Computed values

rock-salt caesium bromide by HSE06 => computed band gap 5.57 eV; vs measured: CsBr (Pm-3m): band gap 7.3 eV
LaAgSi [P-6m2] by HSE06 => computed band gap 0.00 eV
C18H14O2 [P-1] by HSE06 => computed band gap 2.79 eV
DyCuSi [P63/mmc, No. 194] by HSE06 (remark: 4f levels left out) => computed band gap 0.00 eV
C14H6N2O4 [P-1, No. 2] by HSE06 => computed band gap 2.43 eV
lanthanum stannate pyrochlore by GW (G0W0@r2SCAN) => computed band gap 4.91 eV; vs measured: band gap 4.3 eV (pyrochlore)
TiNi2Zn [Fm-3m, No. 225] by r2SCAN => computed band gap 0.00 eV
C10H10Cl2CoN2O2 [C2/c, No. 15] by r2SCAN+rVV10 => computed band gap 1.99 eV
Cs2B4O5(OH)4·H2O [P-1, No. 2] by HSE06 => computed band gap 6.91 eV
PdCr3S6 [R-3] by HSE06 => computed band gap 0.00 eV
Pd7BiTe2 [I4/mmm, No. 139] by r2SCAN => computed band gap 0.00 eV
Y8ZnIn3 [P63mc] by r2SCAN => computed band gap 0.00 eV
Na2PmSmS4 [P2/m, No. 10] by HSE06 (remark: 4f levels left out) => computed band gap 3.10 eV
AgMgInF6 [P42nm, No. 102] by GW (G0W0@r2SCAN) => computed band gap 5.29 eV
TaO2F (tantalum dioxide fluoride) [Cc, No. 9] by HSE06 => computed band gap 4.32 eV; vs measured: TaO2F (perovskite-type with empty A site, Pm-3m): band gap 4.1 eV (powder, diffuse reflectance)
Y2Zn2Al [Immm] by r2SCAN => computed band gap 0.00 eV
ordered CsI0.375Br0.625 [R-3m, No. 166] by HSE06 => computed band gap 5.06 eV
In2Se3 (indium sesquiselenide) [R-3, No. 148] by HSE06 => computed band gap 0.42 eV; vs measured: In2Se3 (α): band gap 1.2 eV
BaLaSb2S6 [P21/c] by r2SCAN+rVV10 => computed band gap 1.32 eV
RbAg2Cd2Cl7 [I4/mmm] by HSE06 => computed band gap 2.25 eV
Tl3LaCe2Se6 [C2/m, No. 12] by HSE06 => computed band gap 2.10 eV
RbSH·H2O [Cmc21] by HSE06 => computed band gap 4.87 eV
Ba4HfRu3O12 [R-3m, No. 166] by HSE06 => computed band gap 1.35 eV
InMo3Se3 [P63/m] by HSE06 => computed band gap 0.00 eV; vs measured: band gap 0 eV (a metal, no gap)
BaAg2GeSe2S2 [C2] by HSE06 => computed band gap 1.33 eV
Cs2Ag2CdCl6 [R-3m, No. 166] by r2SCAN+rVV10 => computed band gap 2.36 eV
Fe2C2N3H3F5 [C2/c, No. 15] by HSE06 => computed band gap 0.51 eV
Cm2Ta2O7Cl2 [C2/m, No. 12] by HSE06 => computed band gap 4.48 eV
LiSmW2O8 (lithium samarium double tungstate) [P-1, No. 2] by HSE06 (remark: 4f levels left out) => computed band gap 4.97 eV
LiCl·H2O [Cmcm, No. 63] by HSE06 => computed band gap 6.94 eV
AgPdF4 [C2/c, No. 15] by HSE06 => computed band gap 2.01 eV
Y5O4(SeO3)2Cl3 [C2/m, No. 12] by HSE06 => computed band gap 5.43 eV